| crystal | symmetry | case | measured | theory | remark | result |
|---|---|---|---|---|---|---|
| rutile-type iron(II) fluoride | - | - | volume = 12.16 Å³/atom (diffraction) | WC | - | mean atomic volume 11.9 A^3/atom |
| BaPbZr2O6 | P4/mmm | (001)-plane biaxial strain: +0.5% | - | HSE06@PBE | - | calculated lowest direct bandgap 4.896 eV |
| tin selenide | - | two-dimensional (2D) nanosheet | - | DFT-r2SCAN | - | E_vac − E_VBM 4.45 eV |
| AlB3P4 | P-43m | uniaxial strain ∥ [111]: +4.5%, transverse dimensions constant | - | DFT-HSE06 | - | calculated band-gap energy 1.38 eV |
| La3FeSnO8 | Cmcm | - | - | DFT-r2SCAN | - | net spin moment 0.39 μ_B/atom |
| ordered Hf0.5Ti0.5O2 | Pmn21 | - | HfTiO4 (orthorhombic alpha-PbO2 type, disordered, Pbcn): formation enthalpy = -2034 kJ/mol (powder, 298 K, oxide-melt solution calorimetry with tabulated oxide enthalpies) | DFT-PBEsol | doubtful: it includes the strain energy of another functional's geometry | formation energy -3.41 eV atom⁻¹ |
| MoWS2Se2 | P-6m2 | - | - | PBE+D3(BJ) | - | mean atomic volume 18.5 A^3/atom |
| half-Heusler HfNiSi | - | - | - | DFT-PBEsol | - | conduction-band effective mass 0.62 m_0 |
| AlCu2InO4 | P-3m1 | - | - | DFT-PBEsol | - | mean atomic volume 12.0 A^3/atom |
| YbMg2Sb2 | P-3m1 | (0001)-plane biaxial strain: -0.75% | - | PET-OMat-S (machine-learned potential) | doubtful: it relaxed to a cell whose proportions differ from the given one's by over 8%; without LO-TO splitting | highest optical phonon frequency at Γ 227 cm^-1 |
| Ce2AsO2 | I4/mmm | - | - | revPBE | - | net spin moment 0.20 μ_B/atom |
| Li2AgHF2 | P-3m1 | (0001)-plane biaxial strain: -2.25% | - | PBE+D3(BJ) | - | N(E) within ~0.2 eV of EF 0.062 states/eV per atom; E_strain 4.160 meV atom⁻¹; mean biaxial stress (tension positive) -3.101 GPa |
| SnS | - | sheet | - | vdW-DF2 | - | E_vac − E_VBM 4.76 eV |
| TmHo2Fe3Al8 | Immm | - | - | DFT-PBE | - | mean atomic volume 17.6 A^3/atom |
| Cd5HgSe3Te3 | Cm | uniaxial strain ∥ [100]: +0.5% | - | DFT-PBEsol | - | mean atomic volume 31.3 A^3/atom |
| InSc2AlN4 | P2/m | - | - | DFT-r2SCAN | - | mean atomic volume 11.0 A^3/atom |
| indium monosulfide | - | two-dimensional (2D) nanosheet, uniaxial strain εxx = +2.4%, x ∥ shortest lattice vector | - | AM05 | - | E_strain 1.930 meV atom⁻¹; in-plane uniaxial stress (+ tensile, − compressive) 1.276 N/m |
| Ga2AlAs3 | P3m1 | +3% biaxial strain in the (0001) plane, other dimensions held | - | DFT-PBEsol | - | wavenumber of the lowest-lying optical phonon at the Brillouin zone centre (negative if imaginary) 55.65 cm^-1 |
| LiPbN | P42/mmc | - | - | PET-MAD-S 1.6 (machine-learned potential) | - | C11 105.2 GPa; C12 35.32 GPa; C13 49.07 GPa; C33 124.9 GPa; C44 -6.42 GPa |
| ordered Ga0.5Al0.5N | P3m1 | (0001)-plane biaxial strain: -1.2% | - | DFT-PBE | - | calculated lowest direct bandgap 2.599 eV |
| Cd3Hg3S5Se | P3m1 | - | - | Stillinger-Weber (force field) | - | C44 26.83 GPa; Hill-averaged Poisson ratio 0.289; polycrystalline P-wave velocity 3.995 km/s; transverse elastic wave velocity in the polycrystal 2.176 km/s; Debye temperature ΘD from the average sound velocity 245.7 K |
| Li2NbBiO6 | R3 | -1% biaxial strain in the (0001) plane | - | DFT-PBE | - | conduction-band effective mass 0.65 m_0 |
| tetragonal silicon disulfide | - | +1.6% (001) biaxial strain, out-of-plane dimension fixed | - | revPBE+D3(BJ) | doubtful: it relaxed to a cell whose proportions differ from the given one's by over 8% | E_strain 2.176 meV atom⁻¹; mean biaxial stress (tension positive) 1.042 GPa |
| lithium iron phosphate | Pnma | (001)-plane biaxial strain: -1% | - | PET-OMat-S (machine-learned potential) | - | E_strain 1.293 meV atom⁻¹; mean biaxial stress (tension positive) -1.960 GPa |
| Nb2SiS | Imm2 | - | - | SevenNet-0 (machine-learned potential) | - | bulk modulus B 116 GPa |
| TiWS2Se2 | - | two-dimensional (2D) nanosheet | - | GFN1-xTB (tight binding) | - | N(E) within ~0.2 eV of EF 0.394 states/eV per atom |
| ScNiBi | F-43m | on the lattice of ScNiSb | - | DFT-PBEsol | - | average nearest-neighbour interatomic distance 2.613 Å; avg. NN distance at the Bi site (4 neighbors) 2.613 Å |
| TiSnNbSe6 | Cm | - | - | DFT (LDA) | - | calculated band-gap energy 0.00 eV |
| Ca2WN2 | C2/m | -1.5% biaxial strain in the (100) plane | - | DFT-PBE | - | N(E) within ~0.2 eV of EF 0.400 states/eV per atom; E_strain 4.405 meV atom⁻¹; mean biaxial stress (tension positive) -2.778 GPa |
| hcp Cu | P63/mmc | - | - | RPBE | doubtful: it includes the strain energy of another functional's geometry | energy relative to bcc -29.93 meV atom⁻¹ |
| ordered InSe0.5S0.5 | P-6m2 | (0001)-plane biaxial strain: +3% | - | r2SCAN+D4 | - | calculated band-gap energy 0.41 eV |
| HfMoN2 | P-6m2 | +2% biaxial strain in the (0001) plane | - | DFT-PBE | - | N(E) within ~0.2 eV of EF 0.664 states/eV per atom; E_strain 12.40 meV atom⁻¹; mean biaxial stress (tension positive) 9.238 GPa |